| Formula | Symmetry | Method | Remark | Result | lab value |
|---|---|---|---|---|---|
| TiHfAs₂Te₂ | #44 | hybrid DFT (HSE06) | - | calculated band gap Eg 0.00 eV | - |
| C₈H₅MnO₃ | #14 | r2SCAN+rVV10 shifted to the HSE06 gap | - | photon energy hν at the 1 per micron onset of direct absorption 5.20 eV; calculated onset–gap separation (E_onset − E_gap) 0.01 eV; photon energy hν at the 10 per micron onset of direct absorption 5.27 eV; direct absorption coefficient at 589 nm 0.00 per μm; maximum theoretical PV efficiency for a 0.5-micrometer-thick absorber (direct absorption only) 0.0 % | - |
| C₁₁H₁₁BrS₃Si | #2 | r2SCAN+rVV10 | - | 3p-projected electron count per Si site in the occupied bands 1.9; 2p-projected electron count per C site in the occupied bands 3.2; 1s-projected electron count per H site in the occupied bands 0.6; occupied H 1s band center relative to the valence band maximum -4.90 eV; 3p-projected electron count per S site in the occupied bands 3.9; occupied S 3p band center relative to the valence band maximum -4.02 eV | - |
| LaFe2AsN | Cmcm | DFT (r2SCAN) | - | La 5d partial density of states at the Fermi level per eV per La atom 0.20; La 4f partial density of states at the Fermi level per eV per La atom 0.046; Fe 3d partial density of states at the Fermi level per eV per Fe atom 0.53; As 4s partial density of states at the Fermi level per eV per As atom 0.010; As 4p partial density of states at the Fermi level per eV per As atom 0.067; N 2p partial density of states at the Fermi level per eV per N atom 0.074 | - |
| SnY₂Sb | #63 | r2SCAN+rVV10 | metallic, and in good metals electrons carry most of the heat | Pugh's ratio B/G 1.78; longitudinal speed of sound 4.39 km/s; transverse speed of sound 2.49 km/s; Debye velocity 2.77 km/s; Debye temperature θD 270 K; κL,min 0.56 W m⁻¹ K⁻¹ | - |
| Li2MnGeSe4 | Pmn21 | DFT (r2SCAN) | - | energy above the convex hull 5 meV atom⁻¹; crystal binding energy relative to isolated atoms 3.47 eV per atom; density ρ 3.95 g/cm3 | - |
| Bi₃Te₂S₂ | #12 | r2SCAN+rVV10 | - | elastic tensor component C46 -4.7 GPa | - |
| NpSrRbCl₆ | #163 | r2SCAN+rVV10 shifted to the HSE06 gap | - | refractive index for 589 nm light polarised normal to the c axis 1.63; refractive index for 589 nm light polarised parallel to the c-axis 1.60 | - |
| Ca5Pt3 | P63/mcm | DFT (r2SCAN) | - | DOS at the Fermi level (SOC included) 0.29 per eV per atom; atomization energy per atom with SOC 4.04 eV per atom | - |
| HgK₂GeCl₆ | #146 | r2SCAN+rVV10 | - | nearest-neighbour Ge–Cl distance 2.60 Å; nearest-neighbour Hg–Cl distance 2.64 Å; nearest-neighbour K–Cl distance 3.11 Å | - |
| A-type neodymia | - | hybrid DFT (HSE06) | 4f levels left out | calculated minimum direct band gap 5.67 eV | Nd2O3 (Ia-3): optical gap = 4.8 eV (give or take 0.1, at an unstated temperature, by spectroscopic ellipsometry, on an epitaxial film) |
| YF₃ (yttrium trifluoride) | #165 | DFT (r2SCAN) | - | me* in the ab plane 14 m0; electron effective mass along [001] 4.3 m0 | - |
| Co₂V₄C | #227 | r2SCAN + SOC | - | Co orbital moment for magnetization along the a axis 0.056 μ_B | - |
| AlFeMn₂ | #99 | DFT (r2SCAN) | - | net magnetization 0.68 T; Fermi-level spin polarization 35 % | - |
| Ba₄OSe₂S | #74 | r2SCAN+rVV10 | - | modulus of rigidity 23.4 GPa; modulus of elasticity in tension 60.0 GPa; Poisson's ratio (μ) 0.28; density ρ 5.03 g/cm3; bulk modulus of elasticity 46.1 GPa; universal elastic anisotropy index 0.48 | - |
| Pt₃RhNb | #63 | DFT (r2SCAN) | - | DOS at the Fermi level (SOC included) 0.79 per eV per atom; atomization energy per atom with SOC 5.99 eV per atom | - |